Simulation summary

Task: estimate the r2SCAN+rVV10 result for tetragonal Hg₂SiTe₄ (No. 121).
Answer: atomic volume 33.5 Å3/atom

Task: estimate the r2SCAN meta-GGA result for ErRh2B2C (I4/mmm).
Answer: atomic volume 12.1 Å3/atom

Task: estimate the r2SCAN meta-GGA result for tetragonal LaHfRh (No. 129).
Answer: atomic volume 24.3 Å3/atom

Q: What does r2SCAN meta-GGA give for monoclinic La₂Mg₃Pt₂Al (No. 8)?
A: The atomic volume is 22.7 Å3/atom.

Task: estimate the r2SCAN+rVV10 result for C15H12F2O2 (P-1).
Answer: atomic volume 9.5 Å3/atom

As measured, Cd3(PO4)2 (Cmce) has a volume of 12.59 Å³/atom (diffraction).
Task: estimate the r2SCAN meta-GGA result for monoclinic Cd₃(PO₄)₂ (No. 14).
Answer: atomic volume 13.3 Å3/atom

Q: What does r2SCAN meta-GGA give for Mg3Pt12Si (P4/mmm)?
A: The atomic volume is 15.0 Å3/atom.

Q: What does r2SCAN meta-GGA give for Ca3Ce2TiAs6 (C2/m)?
A: The atomic volume is 24.8 Å3/atom.